{"compound": "Au5Ni", "space_group": "#123", "method": "WC", "calculated energy band gap [eV]": 0.0}
{"compound": "SrCdZnSi2", "space_group": "#119", "method": "HSE06", "calculated energy band gap [eV]": 0.0}
{"compound": "ordered GaP0.5As0.5", "space_group": "#156", "system": "(0001) biaxial strain, ε = +1%", "method": "HSE06", "calculated energy band gap [eV]": 1.5, "experimental value": "unstrained GaP0.5As0.5 (alloy, F-43m): band gap = 2.0 eV (300 K)"}
{"compound": "TaInF6", "space_group": "Fm-3m", "method": "MS-PBEl", "calculated energy band gap [eV]": 4.2}
{"compound": "L12 Mn3Pt", "space_group": "#221", "system": "uniaxial strain ∥ [110]: +1.2%", "method": "PBEsol+DMFT", "calculated energy band gap [eV]": 0.0, "experimental value": "unstrained Mn3Pt (cubic L1_2, Pm-3m): band gap = 0 eV (metallic, no gap)"}
{"compound": "HfPbGe2O8", "space_group": "#47", "method": "DD-RSH-CAM", "calculated energy band gap [eV]": 3.3}
{"compound": "LiBaN", "space_group": "Pnma", "method": "HSE06", "calculated energy band gap [eV]": 1.2}
{"compound": "cuprite (Cu2O)", "method": "r2SCAN0", "calculated energy band gap [eV]": 3.0, "experimental value": "band gap = 2.0 eV (bulk)"}
{"compound": "Zr2PdAl3", "space_group": "#166", "system": "uniaxial strain ∥ [1-100]: +3%", "method": "optB88-vdW", "calculated energy band gap [eV]": 0.0}
{"compound": "Zn2SO", "space_group": "P-4m2", "method": "HSE06", "calculated energy band gap [eV]": 1.8, "experimental value": "ZnO0.5S0.5 (alloy): band gap = 2.6 eV (film)"}
{"compound": "Pb2CdI6", "space_group": "#162", "method": "DSH", "calculated energy band gap [eV]": 3.8}
{"compound": "ordered W0.75Mo0.25S0.75Se1.25", "space_group": "#156", "system": "(0001) biaxial strain, ε = -2%", "method": "HSE06+D3(BJ)", "calculated energy band gap [eV]": 1.3}